DFT results

[HSE06+D3(BJ)] InSbS (space group C2/m), Se substituting for S, 1 in 12: calculated maximum gap around the Fermi energy = 1.454 eV, calculated HOMO-LUMO gap = 1.454 eV
[DFT-HSE06] CaPb2O2Cl2, In substituting for Pb (In_Pb) in a sheet, 1 out of 10: calculated maximum gap around the Fermi energy = 1.884 eV, calculated HOMO-LUMO gap = 1.884 eV, cell spin magnetic moment = 1 μ_B
[DFT-HSE06] sinoite (Si2N2O): calculated maximum gap around the Fermi energy = 6.645 eV, calculated HOMO-LUMO gap = 6.645 eV
[r2SCAN+rVV10] TiSn2S2Se4 (space group P-3m1, #164), Cl substituting for Se (Cl_Se) (next to 3 Ti), 1 out of 16: calculated maximum gap around the Fermi energy = 0.306 eV, calculated HOMO-LUMO gap = 0.000 eV
[DFT (LDA)] YScN2 (space group Pmmm, #47), neutral Y monovacancy (V_Y) (site 1 of 2), 24-atom simulation cell: calculated maximum gap around the Fermi energy = 0.564 eV, calculated HOMO-LUMO gap = 0.000 eV
[DFT-HSE06] Sr4BiTe2Br (space group I4/mmm, #139), neutral Br monovacancy (V_Br), 32-atom simulation cell: calculated maximum gap around the Fermi energy = 0.574 eV, calculated HOMO-LUMO gap = 0.574 eV, cell spin magnetic moment = 1 μ_B, maximum site-projected spin moment = 0.030 μ_B
[DFT-r2SCAN] ordered Cd0.8Zn0.2Se0.8Te0.2 (space group Cm, #8): calculated maximum gap around the Fermi energy = 0.898 eV, calculated HOMO-LUMO gap = 0.898 eV
[HSE06+D3(BJ)] ordered Hf0.75Zr0.25S1.75Se0.25 (space group P3m1, #156): calculated maximum gap around the Fermi energy = 1.225 eV, calculated HOMO-LUMO gap = 1.225 eV
[vdW-DF-cx] monoclinic ZnAs2: calculated maximum gap around the Fermi energy = 0.232 eV, calculated HOMO-LUMO gap = 0.232 eV [experiment: band gap 0.92 eV]
[r2SCAN+D3(BJ)-ATM] MgAl2GeN4 (space group Pm, #6), O substituting for N (O_N) (next to 1 Al, 1 Ge and 2 Mg), 1 out of 16: calculated maximum gap around the Fermi energy = 2.666 eV, calculated HOMO-LUMO gap = 0.000 eV
[r2SCAN+rVV10] ordered PbS0.4Se0.6 (space group Immm, #71), neutral Se monovacancy (V_Se) (site 1 of 2), 30-atom simulation cell: calculated maximum gap around the Fermi energy = 0.314 eV, calculated HOMO-LUMO gap = 0.314 eV
[B1WC] InClBr2 (space group P1, #1), Se substituting for Cl (Se_Cl) (site 2 of 2), 1 out of 8 (remark: doubtful): calculated maximum gap around the Fermi energy = 1.817 eV
[HISS] BaTiO3 (space group Amm2), Se substituting for Ti, 1 in 6 (remark: doubtful: the cells may differ in a second way, such as a distortion that only some of them made, so their differences needn't come from the stated change): calculated maximum gap around the Fermi energy = 4.857 eV, calculated HOMO-LUMO gap = 4.857 eV [experiment: undoped BaTiO3 (tetragonal, P4mm): band gap 3.3 eV]
[r2SCANh] Cs2Fe2TeI7 (space group P1, #1), small pair separation (remark: not the ground state): calculated maximum gap around the Fermi energy = 1.357 eV, calculated HOMO-LUMO gap = 1.357 eV, cell spin magnetic moment = 20 μ_B, maximum site-projected spin moment = 3.846 μ_B
[DFT-HSE06] rhombohedral Sb2Te3 (space group R-3m, #166), Co substituting for Sb (Co_Sb), 1 out of 14: calculated maximum gap around the Fermi energy = 0.640 eV, calculated HOMO-LUMO gap = 0.640 eV [experiment: undoped Sb2Te3 (R-3m): band gap 0.3 eV (300 K)]
[DFT-r2SCAN] LiAgGa2S4 (space group I-42m), Zn substituting for Ga, 1 in 8: calculated maximum gap around the Fermi energy = 1.824 eV, calculated HOMO-LUMO gap = 0.000 eV
[DD-r2SCANH] Zn2Mo3O8 (space group P63mc), Cr substituting for Zn (4-fold site), 1 in 4 (remark: doubtful: this method may have relaxed the cell to another structure than the given one): calculated maximum gap around the Fermi energy = 0.251 eV, calculated HOMO-LUMO gap = 0.102 eV, cell spin magnetic moment = 4 μ_B, maximum site-projected spin moment = 2.732 μ_B [experiment: undoped Zn2Mo3O8 (polar hexagonal A2Mo3O8 (kamiokite type), P63mc): band gap 1.75 eV (single crystal, optical transmittance)]
[LC-ωPBE] AsS2 (space group P21, #4): calculated maximum gap around the Fermi energy = 6.882 eV, calculated HOMO-LUMO gap = 6.882 eV
[DFT-HSE06] Ba3Sc2WO9 (space group P-3m1, #164), neutral native Sc interstitial (Sc_i), 30-atom simulation cell: calculated maximum gap around the Fermi energy = 2.454 eV, calculated HOMO-LUMO gap = 0.000 eV
[DFT-HSE06] ordered Mg0.5Zn0.5Ga2O4 (space group C2/m, #12): calculated maximum gap around the Fermi energy = 3.667 eV, calculated HOMO-LUMO gap = 3.667 eV [experiment: Mg0.5Zn0.5Ga2O4 (alloy, spinel, Fd-3m): optical gap 4.75 eV (single crystal, pseudo-direct, optical absorption)]
[DFT-PBEsol] scheelite-type SrMoO4 (space group I41/a), Ta substituting for Mo, 1 in 4: calculated maximum gap around the Fermi energy = 3.517 eV, calculated HOMO-LUMO gap = 0.000 eV
[DFT-HSE06] BaYAgS2Se (space group Cmcm, #63), As substituting for Se (As_Se), 1 out of 6: calculated maximum gap around the Fermi energy = 1.691 eV, calculated HOMO-LUMO gap = 0.000 eV
[DFT-HSE06] ordered BeCd0.5Hg0.5Te2 (space group I-4, #82): calculated maximum gap around the Fermi energy = 2.029 eV, calculated HOMO-LUMO gap = 2.029 eV
[mBEEF] SrGa4O7 (space group C2/c), Ti substituting for Ga (site 1 of 2), 1 in 8: calculated maximum gap around the Fermi energy = 3.602 eV, calculated HOMO-LUMO gap = 0.050 eV
[DFT-HSE06] LuBi3O6 (space group R-3, #148): calculated maximum gap around the Fermi energy = 3.591 eV, calculated HOMO-LUMO gap = 3.591 eV
[DFT-HSE06] Ag2ZnSnS2Te2 (space group Fmm2), Sb substituting for Sn, 1 in 4: calculated maximum gap around the Fermi energy = 0.307 eV, calculated HOMO-LUMO gap = 0.000 eV
[WC] ordered Ga0.5Al0.5P0.25As0.75 (space group Cm, #8), B substituting for Ga (B_Ga) (site 1 of 3), doped with 25% boron: calculated maximum gap around the Fermi energy = 1.068 eV, calculated HOMO-LUMO gap = 1.068 eV
[DFT-HSE06] CdHgZnS3 (space group P3m1, #156): calculated maximum gap around the Fermi energy = 1.550 eV, calculated HOMO-LUMO gap = 1.550 eV
[DD-PBE0] ZnMoO4 (space group C2/m, #12): calculated maximum gap around the Fermi energy = 6.133 eV, calculated HOMO-LUMO gap = 6.133 eV [experiment: ZnMoO4 (P2/c): band gap 3.17 eV (powder, diffuse reflectance)]
[r2SCAN+D4] ordered Mg0.5Zn0.5S0.875Se0.125 (space group P3m1, #156): calculated maximum gap around the Fermi energy = 2.657 eV, calculated HOMO-LUMO gap = 2.657 eV
[r2SCANh] two-layer pseudowollastonite (CaSiO3) (space group C2/c): calculated maximum gap around the Fermi energy = 6.298 eV, calculated HOMO-LUMO gap = 6.298 eV
[PBE0-1/3] VNb4O12 (space group P1, #1), Mo substituting for Nb (Mo_Nb) (site 2 of 4), 1 out of 8: calculated maximum gap around the Fermi energy = 4.009 eV, calculated HOMO-LUMO gap = 4.009 eV, cell spin magnetic moment = 3 μ_B, maximum site-projected spin moment = 1.610 μ_B